| compound | space group | system | theory | remark | result | experimental value |
|---|---|---|---|---|---|---|
| Ca2FeCoO6 | Fm-3m | on the lattice of Sr2FeCoO6 | LDA | - | mean NN distance 2.021 Å; average Ca-site bond length (12 nearest neighbors) 2.643 Å | - |
| Ga2PAs | P3m1 | on the lattice of In2PAs | r2SCAN+rVV10 | - | theoretical bandgap 0.00 eV | unstrained Ga2PAs (alloy, F-43m): band gap = 2.0 eV (300 K) |
| ScVAs2Br2 | #6 | +1.5% uniaxial strain along [010] | PBE+D3(BJ) | - | longest Sc–X distance (X = first-shell neighbor) 2.704 Å | - |
| Al2InGaO6 | #146 | +1.6% uniaxial strain along [11-20], other dimensions held | HSE06@PBE | - | theoretical Eg (direct) 4.651 eV | - |
| GaAlSb2 | #156 | - | GW (G₀W₀@PBE) | - | theoretical Eg (direct) 0.786 eV | - |
| Zr3GeO8 | #215 | - | LAK | - | average electron effective mass 2.46 m_e | - |
| Ca3MgF8 | Cmmm | -1% biaxial strain in the (010) plane | HSE06@PBE | - | theoretical Eg (direct) 8.772 eV | - |
| orthorhombic GeS | #62 | - | RPBE | doubtful: it includes the strain energy of another functional's geometry | energy relative to the rock-salt phase -44.81 meV atom⁻¹ | - |